Within HSEsol, AlSb is found to have a volume of 29 Å³/atom. As measured, it has a volume of 28.86 Å³/atom (diffraction).

The (102) facet of HfO4Ti [P2_12_12] was studied in r2SCAN, where its ionization energy equals 7.8 eV.

Within Boltzmann equation in r²SCAN, C40 Si2W is found to have a share of the lattice thermal conductivity that is tunnelling between modes at 300 K by the Boltzmann equation in r2SCAN of 1.55 %, a ratio of the best direction's lattice thermal conductivity to the worst's at 300 K by the Boltzmann equation in r2SCAN of 1.42, a lattice thermal conductivity in its worst direction at 300 K by the Boltzmann equation in r2SCAN of 12.61 W/(m K), a mean width of the phonons, as a share of their frequency, at 300 K by the Boltzmann equation in r2SCAN of 0.72 % and a mean lattice thermal conductivity in r2SCAN at 300 K of 14.4 W/(m K). In the lab, Si2W (tetragonal, I4/mmm) shows a thermal conductivity of 0.48 W/(cm K), or 48 W/(m K).

Within HSE06, CdRb2Se4Si [I-42m] is found to have a calculated band gap of 3.4 eV.

Within r2SCAN, Gd2Fe12P7 [Pm] is found to have a density of 7.32 g/cm³, an energy above competing phases of 40 meV/atom, a cohesive energy of 4.72 eV/atom and a states at Fermi level of 0.47 per eV per atom.

α-ClCs was studied in PBE0, where its volume equals 36 Å³/atom. When it is measured, the volume is 35.04 Å³/atom (diffraction).

Within r2SCAN, the (401) surface of Fe8Si [C2/m] is found to have a surface energy of 2.5 J/m2.

Within HSE06, Ba3Mo2O9 [C2/c] is found to have a calculated band gap of 4.1 eV.

Bi2SSe2 [R-3m] was studied in r²SCAN+D4, where its density equals 7.13 g/cm³ and its energy above competing phases equals -2 meV/atom.

Cu2S2SiTe2Zn [C2] was studied in AMSET without the carriers' screening of phonons (r²SCAN's bands fitted to HSE06's, with spin-orbit coupling), where its Seebeck coefficient with 10¹⁹ electrons per cm³ at 600 K by AMSET equals -253 μV/K and its rate at which polar phonons scatter electrons in the pure crystal at 600 K equals 41.1 per ps.

Within HSE06, sulvanite Cu3S4Ta is found to have an energy of formation of -0.8 eV/atom.

Within r2SCAN, the (117) surface of Ta2Pd [Fmmm] is found to have a surface energy of 2.5 J/m2.